First-principles data

C7H4I2Se (space group #11), same cell size and shape as C7H4Br2Se by DD-RSH-CAM → calculated smallest direct gap 1.865 eV
C6H20Cl2N2O10 (space group #15) by LDA → calculated smallest direct gap 5.877 eV
ScNbO4 (space group Cmmm), +0.8% uniaxial strain along [100] by DSH → calculated smallest direct gap 4.392 eV [experiment: ScNbO4 (P2/c): optical gap 4.8 eV (from a fit with excitons, not a Tauc plot, at room temperature, by diffuse reflectance, on a powder)]
chalcopyrite CuBSe2 (space group I-42d) by DD-RSH-CAM → calculated smallest direct gap 2.626 eV
Be2F3I (space group #8) by DD-RSH-CAM → calculated smallest direct gap 8.542 eV
Pb2SeBr2 (space group R-3m), -3.6% uniaxial strain along [1-100], other dimensions held by HLE17 → calculated smallest direct gap 2.245 eV
GaAl5In2Te4S4 (space group #8), (100) in-plane biaxial strain of +2.4% by HSE06+D3 → calculated smallest direct gap 0.914 eV, energy relative to the unstrained cell 8.891 meV/atom, mean in-plane stress, positive in tension 2.100 GPa
C22H12S4 (space group P-1), at 2 GPa by r2SCAN+rVV10 → calculated smallest direct gap 1.609 eV
C7H9N (space group #15) by r2SCAN+rVV10 → calculated smallest direct gap 4.196 eV
SnZrCa2S6 (space group #14), (001) in-plane biaxial strain of -0.8% by PBEsol → calculated smallest direct gap 0.799 eV
SiO2 (space group Cc), +4.5% shear strain between [010] and [001] by HLE17 → calculated smallest direct gap 6.969 eV [experiment: unstrained SiO2 (P42/mnm): optical gap 8.75 eV (single crystal, 290 K, optical absorption threshold)]
Cd4STe3 (space group #160) by HSE06 → calculated smallest direct gap 1.097 eV
CTe14 (space group #166) by HSE06+D3 → calculated smallest direct gap 1.440 eV, hole mass (harmonic mean over directions) 0.970 m_e, median energy of the optical transitions 3.402 eV
C7H6N2 (space group #4), at 0.5 GPa by HSE06+D3 → calculated smallest direct gap 4.499 eV
TiZrRb4P4 (space group #23) by r2SCAN+SOC → calculated smallest direct gap 0.841 eV
GeTiO3 (space group #99), at 8 GPa by HSE06 → calculated smallest direct gap 3.805 eV, hole mass (harmonic mean over directions) 0.540 m_e